Calculated properties

Task: estimate the GGA-PBE result for a thin (0001)-oriented layer of metallic silver (about 7 Å thick, with In for the outermost Ag).
Answer: ⟨d_NN⟩ 2.917 Å, distance between the outermost atomic planes 5.277 Å and substituent–host nearest-neighbor distance in the film 3.130 Å

Task: estimate the GGA-PBEsol result for Ti4AlSi3 (Pm).
Answer: mean density of states in a window of roughly ±0.4 eV centred on E_F 0.501 states/eV per atom

Q: What does GGA-PBE give for L12 Fe3Pd (Pm-3m)?
A: The mean density of states in a window of roughly ±0.2 eV centred on E_F is 1.143 states/eV per atom, the average Fermi velocity is 3.028 10⁵ m/s, the spin polarization near E_F is -72.80 % and the largest local magnetic moment (spin contribution) is 2.734 Bohr magnetons.

Q: What does GGA-PBEsol give for CoAu3Cu2Sn6 (P-3m1)?
A: The E_form is -0.13 eV/atom.

Task: estimate the HSE06 hybrid DFT result for titanium orthosilicate (Cmmm).
Answer: computed smallest direct gap 2.596 eV

Q: What does GGA-PBEsol give for the (11-20) surface of ZrNbCN (R3m) (9.6 Å film)?
A: The specific surface energy is 2.94 J/m^2.

In experiments on Ta (Im-3m), the volume is 18.01 Å³/atom (diffraction).
Task: estimate the EAM (force field) result for bcc elemental tantalum.
Answer: average volume per atom 18.0 Å3/atom

Q: What does DFT-LDA give for I substituting for S (site 1 of 3) in TaMoS3Se (P3m1) (1 in 12) (remark: doubtful: it includes the strain energy of another functional's geometry)?
A: The ΔE_sub is 0.30 eV.

Q: What does DFT-LDA give for the (001) surface of ε-Ti2N (P42/mnm) (6.0 Å film)?
A: The work function is 3.39 eV.

Q: What does PET-OMAD-S (machine-learned potential) give for In2PSb (R3m)?
A: The compression modulus is 50 GPa.

Q: What does GGA-PBEsol give for Pb4SnTeS4 (Cm)?
A: The density is 7.466 g/cc, the ⟨d_NN⟩ is 2.893 Å, the unit-cell parameter a is 13.97 Å, the lattice constant b is 4.228 Å, the unit-cell parameter c is 10.39 Å and the β angle of the conventional unit cell is 119.3 deg.

Task: estimate the MACE-MPA-0 (machine-learned potential) result for SnCO4 (I-4).
Answer: average volume per atom 13.4 Å3/atom

Q: What does GGA-PBE give for the point defect S(Se)^× (site 1 of 2) in Zn3SSe2 (P6_3mc) (36-atom cell)?
A: The mean outward displacement of first-shell atoms from the defect site is -0.091 Å and the maximum host-atom displacement Δr_max is 0.092 Å.

Task: estimate the GGA-PBEsol result for the point defect As(Te) (site 1 of 3) in a sheet of Hf2ZrSe3Te3 (11.1% As).
Answer: work function 5.14 eV

Task: estimate the r2SCAN meta-GGA result for dialuminum trisulfide(10-10) (R-3c) (3.5 Å film).
Answer: specific surface energy 0.18 J/m^2

Q: What does r2SCAN meta-GGA give for the point defect Au(Zn) in Mg3ZnO4 (C2/m) (1 in 4)?
A: The unit-cell parameter a is 10.02 Å, the lattice constant b is 3.025 Å, the unit-cell parameter c is 5.192 Å, the average of the 6 shortest interatomic distances from the doping site is 2.288 Å and the lattice volume change on a per-atom basis is 3.067 %.